Simulation summary

DFT (LDA) predicts that trigonal SnReSe₄ (P3m1) (at 1.5 gigapascals) has a calculated electronic band gap of 0.00 eV.

revTPSS predicts that an ultrathin sheet of WCrO₆ (biaxial in-plane strain ε = +3%) has a calculated electronic band gap of 0.90 eV.

WC predicts that Rb2Pt3S4 (Fmmm) has a calculated electronic band gap of 1.30 eV.

DFT-PBE predicts that delafossite CuTaN₂ (-1.6% isotropic strain within the (101̄0) plane) has a calculated electronic band gap of 0.45 eV. As measured, unstrained CuTaN2 (delafossite, R-3m) has a band gap of 1.5 eV (powder, diffuse reflectance).